DFT results

| formula | symmetry | case | method | remark | result | expt. |
|---|---|---|---|---|---|---|
| AsMn₂SbO₆ | R3m, #160 | - | LDA+U | - | density of states within about 0.2 eV of the Fermi energy 0.132 states/eV per atom; spin polarization near EF 100 %; maximum local spin moment 3.951 Bohr magnetons | - |
| Ni₂Cu₃ | C2/m, #12 | +1% biaxial strain parallel to (001) | PBE | doubtful | density of states within about 0.2 eV of the Fermi energy 0.766 states/eV per atom | - |
| SrMn2As2 | P-3m1 | - | r2SCAN | not the ground state | density of states within about 0.2 eV of the Fermi energy 0.850 states/eV per atom; spin polarization near EF -41.69 %; maximum local spin moment 3.234 Bohr magnetons | SrMn2As2 (trigonal CaAl2Si2-type, P-3m1): ordered moment 3.6 μB (for Mn, neutron diffraction) |
| TaWO₄ | Cmmm, #65 | - | PBE | - | density of states within about 0.2 eV of the Fermi energy 0.450 states/eV per atom | - |
| BaHfAsBi | R3m, #160 | - | WC | - | density of states within about 0.2 eV of the Fermi energy 0.294 states/eV per atom; Fermi-surface average of vF 5.486 10⁵ m/s | - |
| TiHfSi | P6₃/mmc, #194 | - | r2SCAN | doubtful | density of states within about 0.2 eV of the Fermi energy 0.292 states/eV per atom | - |
| Ta3Nb2C5 | R-3m | - | r2SCAN | - | density of states within about 0.2 eV of the Fermi energy 0.334 states/eV per atom | - |
| TiNbB₂ | P4/mmm, #123 | - | LDA (VWN)+SOC | - | density of states within about 0.2 eV of the Fermi energy 0.359 states/eV per atom; Fermi-surface average of vF 6.573 10⁵ m/s | - |